Computed values

Sc₃Pt₂Sn₃ (101̄0) (P6̄2m), 6.4 Å thick layer by SOGGA => electronic density of states near the Fermi level (within about 0.2 eV) 0.616 states/eV per atom
LaRhPF (P4/nmm) by PBEsol => electronic density of states near the Fermi level (within about 0.2 eV) 0.364 states/eV per atom, VRH shear modulus G 74.72 GPa, polycrystalline Young's modulus (Hill) 189.4 GPa, elastic constant C11 229.1 GPa, elastic constant C12 110.2 GPa, elastic constant C13 90.08 GPa
anatase (titanium dioxide), (101) slab, 10.5 Å thick layer by PBEsol => surface formation energy 0.57 J m⁻²; vs experimental value: TiO2 (anatase, I41/amd): mean surface energy 0.74 J/m² (anhydrous surface)
CaLaAuZn (F4̄3m) by PET-OMAD-S (machine-learned potential) => lowest Γ-point phonon frequency excluding acoustic modes (imaginary reported as negative) 65.67 cm-1
ZrRuSb (110) (F4̄3m), 15.5 Å thick layer by r²SCAN+SOC => work function 3.91 eV
Au₂GaTe₃ (Cc) by PBEsol => bulk modulus K 59 GPa
Cd4TeSe2S (Cm) by HSE12 (remark: doubtful: it includes the strain energy of another functional's geometry) => excess enthalpy over a mechanical mixture of Pmc21 Cd₂SeS and Pmc21 Cd₂TeSe 14.68 meV atom⁻¹
Al2O3 (Cm), neutral O vacancy (2-fold site), 30-atom cell, O-rich by MACE-MPA-0 (machine-learned potential) => formation energy 5.96 eV
PdTeI₂ (P2₁/m), free-standing 2D crystal, 2-layer by optB88-vdW => ionization potential (IP) 5.66 eV
La₃Cu₄Al₄ (I4̄2m), Ag incorporated on the Cu sublattice, 1 in every 12 substituted by PET-OMat-S (machine-learned potential) => ΔE_sub 0.02 eV
In8TeS2Se5, neutral Se-on-S antisite (site 2 of 2) in a sheet, 32-atom cell by HSE06 (remark: doubtful) => ionization potential (IP) 6.32 eV
CaAgSeCl (R-3m) by HSE06+D3(BJ) => theoretical largest gap near E_F 2.624 eV, theoretical ε(lowest unoccupied) − ε(highest occupied) 2.624 eV
V₂PtSi₂ (P4/mbm), Mo incorporated on the vanadium sublattice, 1 in every 12 substituted by HSEsol => electronic density of states near the Fermi level (within about 0.4 eV) 0.472 states/eV per atom
NbIr₃ (Pm3̄m) by r2SCAN => electronic density of states near the Fermi level (within about 0.2 eV) 0.344 states/eV per atom, mean Fermi speed 6.540 10⁵ m/s
AlGaSb₂O₈ (P2) by r2SCAN => CBM effective mass 0.28 m_e
Cu₂ZnSiO₄ (010) (C2/m), 7.0 Å thick layer by PBEsol => ionization potential (IP) 4.89 eV
RhPt₅, (100) thin film, ≈10 Å thick, Pt → Ni substitution at the outermost Pt sites by PBEsol => work function 4.86 eV
CdHg₂Te₃ (100) (I4̄m2), 4.6 Å thick layer by HSE06 => theoretical minimum direct energy gap 2.081 eV
Ca2NbN3 (Cmc21), neutral H interstitial, 36-atom cell, from the pure elements by HSE06 (remark: doubtful: it includes the strain energy of another functional's geometry) => formation energy 1.56 eV
Pb₃SSeTe (C2/m) by r²SCAN+rVV10 => directionally averaged hole effective mass (harmonic mean) 0.152 m_e
Hf₃ZrCo₄ (R3̄m), neutral Co vacancy defect (next to 5 Hf and 3 Zr), 32-atom host supercell by r2SCAN => electronic density of states near the Fermi level (within about 0.4 eV) 0.500 states/eV per atom, spin polarisation near the Fermi level 56.92 %, total spin magnetic moment of the cell 13.09 μB, maximum site-projected spin moment 1.473 μB
1T-PtS2 (P-3m1), Co substituting for Pt, 1 in 9 by r²SCAN+rVV10 => theoretical largest gap near E_F 0.452 eV, theoretical ε(lowest unoccupied) − ε(highest occupied) 0.000 eV; vs experimental value: undoped PtS2 (P-3m1): band gap 0.7 eV (powder, quoted from Hulliger)
AgMnTiS4 (Imma), Pb substituting for Ag, 1 in 4 by vdW-DF2 (remark: doubtful: it includes the strain energy of another functional's geometry) => ΔE_sub -0.07 eV
bismuth telluride (Pnma) by r²SCAN+rVV10 (remark: doubtful: it includes the strain energy of another functional's geometry) => E_form -0.22 eV atom⁻¹; vs experimental value: Bi2Te3 (R-3m): formation enthalpy -79.21 kJ/mol (powder, 298 K, EMF of concentration cells)